Computed values

formula, space group, case, theory, remark, result, experiment
Ca2Cu2AsSb, P-6m2, -, HSE, -, heat of formation -0.9 eV/atom, -
BeO, F-43m, -1.5% biaxial strain in the (001) plane, PET-OMat-S (machine-learned potential), -, cell volume per atom 7 Å³ per atom, unstrained BeO (P63mc): volume = 6.90 Å³/atom (diffraction)
Pd2Ga3, P-3m1, -, PET-OMat-S (machine-learned potential), without LO-TO splitting, ω_max(Γ) 205 cm-1, -
AgGaSe2O8, C2/m, -2% biaxial strain in the (001) plane, r²SCAN, -, distance from selenium to the furthest atom in its first coordination sphere 1.663 angstrom; strain perpendicular to the (001) plane 1.621 %, -
ZrTe2, "R-3m, rhombohedral", -2.4% strain applied along the [11-20] axis, r2SCAN+D3(BJ), -, cell volume per atom 31 Å³ per atom, -
Cd3SeS2, "Cmc2_1, orthorhombic", -, r²SCAN, -, maximum zone-centre vibrational frequency of the computational cell 284.8 cm-1; formation energy referenced to the P63mc phases of CdS and CdSe 2.002 meV/atom, -
NiAs-type ScTe, -, -, PET-MAD-S 1.6 (machine-learned potential), -, lowest zone-centre optic mode frequency (negative when imaginary) 119.4 cm-1, -
Zr2S, "P6_3/mmc, hexagonal", -, GFN1-xTB (tight binding), without LO-TO splitting, ω_max(Γ) 158 cm-1, -
Ga4CdP4Se, "R3m, rhombohedral", -, GGA-PBEsol, -, cell volume per atom 21 Å³ per atom, -
wurtzite BeSe, P63mc, +1.5% biaxial strain in the (11-20) plane, r²SCAN, -, strain perpendicular to the (11-20) plane -0.665 %, -
ThCdAg2Te4, "P2/m, monoclinic", -, r2SCAN+SOC, -, harmonic average of the effective mass of holes over crystal directions 0.382 m_0, -
Be2CdSTe2, "C222, orthorhombic", -, HISS, -, cell volume per atom 21 Å³ per atom, -
BeCdSe2, P-4m2, +0.5% biaxial strain in the (001) plane, PET-MAD-S 1.6+D3(BJ) (machine-learned potential), -, E_strain 0.266 meV/atom; mean biaxial stress (tension positive) 0.384 GPa, -
Al7P5Sb2, "R3m, rhombohedral", -, r²SCAN, without LO-TO splitting, ω_max(Γ) 472 cm-1, -
RbBe2F5, C2, +1.5% shear strain between [010] and [100], GGA-PBEsol, -, lowest zone-centre optic mode frequency (negative when imaginary) 47.16 cm-1; average high-frequency dielectric constant 1.883; directionally averaged long-wavelength refractive index 1.372, unstrained RbBe2F5 (phase not stated): refractive index = 1.332 (mean index)
Ni2TiGe, "P6_3/mmc, hexagonal", using the ZrNi2Ge cell parameters, HSE, -, DOS near EF (about ±0.2 eV) 0.622 states/eV per atom, -